Ni2Al5 in C2/m, (110) surface, 10.6 Å film / r²SCAN+rVV10 / vacuum work function 4.19 eV
MgZnRh4O8 in F-43m, neutral Rh vacancy, 28-atom cell / DFT-PBE / mean outward displacement of first-shell atoms from the defect site 0.173 Å / largest displacement magnitude among host-lattice atoms 0.237 Å
ScLuO3, (001) film, about 12 Å thick (on the ordered crystal's own axes), with Se for the outermost O / PW91 / electron affinity 4.37 eV
CSi3 in P-4m2, neutral Si vacancy (next to 2 C), 32-atom cell, Si-rich / PBE+D3 (remark: doubtful: it includes the strain energy of another functional's geometry) / formation energy 0.74 eV
Li2TaNbO6 in R3 / MS2 / theoretical band-gap energy 4.37 eV
YSc6N7 in C2/m / PET-MAD-S 1.6 (machine-learned potential) / bulk modulus 185 GPa
Ba2SrZr2SnO9 in Cmmm / DFT-PBE / ΔHf -2.91 eV atom⁻¹
rock-salt hafnium carbide, (110) surface, 14.5 Å film / DFT-PBE (remark: doubtful: it includes the strain energy of another functional's geometry) / γ_surf 3.64 J/m² [experimental value: HfC (phase not stated): mean surface energy = 1.825 J/m² (1773 K, multiphase equilibrium)]
ordered Ba0.75Sr0.25Si2 in R32, neutral Si vacancy (site 1 of 2), 24-atom cell, from the pure elements / PET-OMat-S (machine-learned potential) / formation energy 0.46 eV
Hf2TiSnS8, nanosheet / vdW-DF-C09 / electron affinity 5.62 eV
WSiC2 in P3m1, N at the C position (next to 4 Si), 1 in 16 / DFT (r2SCAN) / electronic density of states near the Fermi level (within about 0.4 eV) 0.331 states/eV per atom
AlNbO4 (aluminum niobate) in Pbcn, (010) surface, 16.9 Å film / DFT-PBE / electron affinity 4.13 eV
Cd4S2TeSe in I-42m / SCAN / theoretical width of the largest electronic gap close to EF 1.034 eV / theoretical HOMO-LUMO energy gap ΔEHL 1.034 eV
galena (PbS) in Fm-3m / DFT-PBE / mean atomic volume 27.1 Å3/atom [experimental value: volume = 26.06 Å³/atom (250 K, diffraction)]
HfTiGe2Si2 in F222 / DFT-PBEsol / electronic density of states near the Fermi level (within about 0.2 eV) 0.339 states/eV per atom
AuCu3OS in R3m, (11-20) surface, 9.8 Å film / DFT-PBE / γ_surf 0.41 J/m²